Simulation summary

* RuSiY (Pnma, no. 62): DFT-r2SCAN shear modulus 55 GPa, Young's modulus 146 GPa
* Br5Cu4Tl (P3m1, no. 156): r²SCAN+rVV10 shear modulus 9 GPa, Young's modulus 26 GPa
* AcF4Na (P3, no. 143): DFT-r2SCAN shear modulus 27 GPa, Young's modulus 70 GPa
* GdHfOs4 (F-43m, no. 216): DFT-r2SCAN shear modulus 72 GPa, Young's modulus 196 GPa
* LaNiZn (P-62m): DFT-r2SCAN shear modulus 23 GPa, Young's modulus 64 GPa
* Cu2MgSiS4 (Pmn21): DFT-r2SCAN shear modulus 31 GPa, Young's modulus 83 GPa
* EuOs2 (Fd-3m, no. 227): DFT-r2SCAN shear modulus 50 GPa, Young's modulus 138 GPa
* HgPd2Sb2 (P21/m, no. 11), spin-unpolarized: r²SCAN+rVV10 shear modulus 19.6 GPa, Young's modulus 54.4 GPa
* BeW3N6 (Pm): DFT-r2SCAN shear modulus 211 GPa, Young's modulus 522 GPa
* Tl2Cu2SiTe4 (Ibam): r²SCAN+rVV10 shear modulus 10.3 GPa, Young's modulus 27.8 GPa
* MoN2Ta (P63/mmc, no. 194): DFT-PBE shear modulus 242.5 GPa, Young's modulus 587 GPa
* uranium dioxide (Pnma, no. 62): r²SCAN+U shear modulus 57.8 GPa, Young's modulus 157 GPa [experiment: UO2 (Fm-3m): Young's modulus = 221 GPa (isotropic average of measured elastic constants); UO2 (cubic, Fm-3m): shear modulus = 87 GPa (polycrystal, 293 K)]
* F6GaLiMg (P42nm, no. 102): DFT-r2SCAN shear modulus 47.1 GPa, Young's modulus 119 GPa
* Li2Mg5Ni3O10 (P-1, no. 2): DFT-r2SCAN shear modulus 111 GPa, Young's modulus 270 GPa
* FLiMo2S4 (R-3m, no. 166): r²SCAN+rVV10 shear modulus 30 GPa, Young's modulus 75 GPa
* ScWC2 (R-3m): DFT-PBE shear modulus 184.1 GPa, Young's modulus 446 GPa